Simulation summary

LDA run on tetragonal AgGaTe2 [I-42d] finished: calculated direct gap E_g,dir = 0.162 eV [lab value: band gap 1.32 eV (chalcopyrite, 298 K, direct)]
PBE run on orthorhombic CdZnSeTe [Pmm2], -0.8% biaxial strain in the (100) plane finished: calculated direct gap E_g,dir = 0.552 eV
PW91 run on cubic Cs2TlBiBr6 [Fm-3m] finished: calculated direct gap E_g,dir = 1.738 eV
PBEsol run on SnGe2Te3 [I4/mmm] (remark: doubtful: the gap is so narrow that the bands may be crossed or inverted) finished: calculated direct gap E_g,dir = 0.080 eV
HSE06@PBE run on monoclinic Sn3GeSe8 [P2/m], +1% uniaxial strain along [100] (remark: doubtful: the step to a band edge, which was taken from another method's bands, may not hold here) finished: calculated direct gap E_g,dir = 0.887 eV
HSE06@PBE run on orthorhombic Ga2Al2Sb3As [Fmm2] finished: calculated direct gap E_g,dir = 1.155 eV
HSE06@PBE run on MgZnGaAl3O8 [R3m], +0.8% biaxial strain in the (0001) plane finished: calculated direct gap E_g,dir = 5.737 eV
GW (G₀W₀@PBE) run on tetragonal SrLaInO4 [I4mm] finished: calculated direct gap E_g,dir = 5.168 eV
PBE0 run on AlN, -2% uniaxial strain along [0001] finished: calculated direct gap E_g,dir = 6.250 eV [lab value: unstrained AlN (P63mc): band gap 6.1 eV]
PBE0 run on trigonal Sc2GaN3 [P-3m1] finished: calculated direct gap E_g,dir = 3.935 eV
PBE run on AgCuI2, sheet finished: calculated direct gap E_g,dir = 1.708 eV
r²SCAN run on trigonal InBNP [P3m1] (remark: doubtful: the gap is so narrow that the bands may be crossed or inverted) finished: calculated direct gap E_g,dir = 0.107 eV
LDA run on BiAsSe2Te, sheet, +2% biaxial strain in its plane finished: calculated direct gap E_g,dir = 0.964 eV
PBEsol run on zinc-blende AlP, -1.5% uniaxial strain along [110] finished: calculated direct gap E_g,dir = 3.082 eV [lab value: unstrained AlP (F-43m): smallest direct gap 3.62 eV (experimental value from Madelung's handbook)]
HSE06 run on tetragonal LiLaSb2O7 [I-4m2] finished: calculated direct gap E_g,dir = 1.708 eV
PBE0@PBE run on rhombohedral GaAsP2Se6 [R3] finished: calculated direct gap E_g,dir = 1.961 eV
GLLB-SC run on orthorhombic HfZrO4 [Pmmn] finished: calculated direct gap E_g,dir = 7.337 eV
PBEsol run on trigonal SnSi4C5 [P3m1], +3% uniaxial strain along [11-20] finished: calculated direct gap E_g,dir = 2.453 eV
PBEsol0 run on GaAl2N3 [P3m1] finished: calculated direct gap E_g,dir = 4.781 eV [lab value: GaAl2N3 (alloy, P63mc): band gap 4.87 eV (film, optical transmittance and reflectance)]
r²SCAN run on tetragonal Ba2ScNbO6 [P4/mmm], +3% uniaxial strain along [110] finished: calculated direct gap E_g,dir = 0.907 eV
r2SCAN+D3(BJ) run on β-Ge3N4, +2% biaxial strain in the (0001) plane finished: calculated direct gap E_g,dir = 2.253 eV
HSEsol run on hexagonal ScIn2GaO6 [P-6m2], at 6 GPa finished: calculated direct gap E_g,dir = 3.532 eV
HSE06 run on triclinic ScAlGa6O12 [P1], +0.75% biaxial strain in the (001) plane finished: calculated direct gap E_g,dir = 4.307 eV
PBE0@PBE run on tetragonal InGa3Al2P6 [P-4m2], -1% biaxial strain in the (110) plane finished: calculated direct gap E_g,dir = 2.683 eV
PBE+D3(BJ) run on orthorhombic Ga3Al2B3N8 [Pmm2] finished: calculated direct gap E_g,dir = 1.879 eV
GW (G₀W₀@PBE) run on orthorhombic Al2PAs [Pmn2_1] finished: calculated direct gap E_g,dir = 2.038 eV
r2SCAN+D4 run on monoclinic BiSbSeTe2 [P2_1/m] finished: calculated direct gap E_g,dir = 0.491 eV
HSE06 run on SnSe2 [P-3m1], on the lattice of SnS2 finished: calculated direct gap E_g,dir = 1.845 eV [lab value: unstrained SnSe2 (CdI2 type, P-3m1): smallest direct gap 1.62 eV (single crystal, 300 K, forbidden direct transitions, optical absorption edge)]
HSE06@PBE run on cubic In3GaP4 [P-43m], -3% biaxial strain in the (001) plane finished: calculated direct gap E_g,dir = 1.617 eV [lab value: In0.75Ga0.25P (P63mc): band gap 1.6 eV (nanostructure, 10 K, photoluminescence assigned to band-to-band emission)]
PBE0 run on tetragonal InAlSb2 [P-4m2], -1% uniaxial strain along [100] finished: calculated direct gap E_g,dir = 1.915 eV
revPBE run on tetragonal LaOF [P4/nmm] finished: calculated direct gap E_g,dir = 4.801 eV
HSE06@PBE run on CuAu-ordered Ga2PAs [P-4m2] finished: calculated direct gap E_g,dir = 1.928 eV [lab value: GaP0.5As0.5 (alloy, F-43m): smallest direct gap 2.04 eV (polycrystal, 1e+17 carriers per cm³, 300 K, electroreflectance)]